DFT results

Within PBE+D3(BJ), PbHgSe2 (P-6m2) (at 2 GPa) is found to have a lattice constant a of 4.276 Å, a lattice constant c of 16.05 Å, a density of 7.393 g/cm³, a mean distance to the nearest neighbour of 2.703 Å, a shortest distance from Pb to its first shell of neighbours of 2.837 Å and a longest distance from Pb to its first shell of neighbours of 2.837 Å.
In5P3As2 (Cm) (+2.4% uniaxial strain along [010]) was studied in r2SCAN, where its lattice constant a equals 14.01 Å, its lattice constant b equals 4.336 Å, its lattice constant c equals 10.32 Å, its density equals 5.009 g/cm³, its mean distance to the nearest neighbour equals 2.577 Å and its shortest distance from As to its first shell of neighbours equals 2.636 Å.
InGaPAs (Cm) was studied in PBE, where its lattice constant a equals 15.34 Å, its lattice constant b equals 4.107 Å, its lattice constant c equals 7.172 Å, its density equals 4.818 g/cm³, its mean distance to the nearest neighbour equals 2.489 Å and its β of the conventional cell equals 117.6 °.
Ca2HfMnO6 (Fm-3m) was studied in PBE+U, where its lattice constant a equals 7.857 Å.
Within PBEsol, Sb3N5 (Cmcm) (+1.2% uniaxial strain parallel to [001]) is found to have a lattice constant a of 3.991 Å, a lattice constant b of 10.56 Å, a lattice constant c of 10.49 Å, a density of 6.536 g/cm³, a mean distance to the nearest neighbour of 2.058 Å and a shortest distance from N to its first shell of neighbours of 2.014 Å.
W4Mo3N7 (P-6m2) was studied in r2SCAN, where its lattice constant a equals 2.862 Å, its lattice constant c equals 20.17 Å, its density equals 13.01 g/cm³, its mean distance to the nearest neighbour equals 2.171 Å, its shortest distance from Mo to its first shell of neighbours equals 2.225 Å and its longest distance from Mo to its first shell of neighbours equals 2.239 Å.
LaScTiBiO6 (Pm) was studied in PBEsol, where its lattice constant a equals 5.183 Å, its lattice constant b equals 3.512 Å, its lattice constant c equals 7.703 Å, its density equals 6.356 g/cm³, its mean distance to the nearest neighbour equals 1.995 Å and its β of the conventional cell equals 90.19 °.
Within r2SCAN, Sn2ZrTiO6 (Amm2) (biaxially strained by +0.75% in the (001) plane) is found to have a lattice constant a of 7.898 Å, a lattice constant b of 5.859 Å, a lattice constant c of 5.997 Å, a density of 5.655 g/cm³, a mean distance to the nearest neighbour of 1.968 Å and a shortest distance from Sn to its first shell of neighbours of 2.156 Å.
Th2N2BrCl (P21/m) (biaxially strained by -1.5% in the (001) plane) was studied in r2SCAN, where its lattice constant a equals 7.245 Å, its lattice constant b equals 4.033 Å, its lattice constant c equals 8.273 Å, its density equals 8.345 g/cm³, its mean distance to the nearest neighbour equals 2.630 Å and its shortest distance from Br to its first shell of neighbours equals 3.282 Å.
Within PBEsol, Mg2CdZnO4 (Pm) (biaxially strained by +1% in the (001) plane) is found to have a lattice constant a of 5.380 Å, a lattice constant b of 3.358 Å, a lattice constant c of 5.754 Å, a density of 4.640 g/cm³, a mean distance to the nearest neighbour of 1.998 Å and a shortest distance from Mg to its first shell of neighbours of 1.936 Å.
MoAl2 (I41/amd) (at 2 GPa) was studied in PBE, where its lattice constant a equals 3.881 Å, its lattice constant c equals 23.94 Å, its density equals 5.523 g/cm³, its mean distance to the nearest neighbour equals 2.632 Å, its shortest distance from Al to its first shell of neighbours equals 2.628 Å and its longest distance from Al to its first shell of neighbours equals 2.873 Å.
AuCuSn2 (P-3m1) (+1.5% uniaxial strain parallel to [0001]) was studied in PBEsol, where its lattice constant a equals 4.208 Å, its lattice constant c equals 5.329 Å, its density equals 10.12 g/cm³, its mean distance to the nearest neighbour equals 2.690 Å, its shortest distance from Sn to its first shell of neighbours equals 2.715 Å and its longest distance from Sn to its first shell of neighbours equals 2.830 Å. Measurements on unstrained AuCuSn2 (P-3m1) find a = 4.26, c = 5.269 Å (single crystal, X-ray diffraction).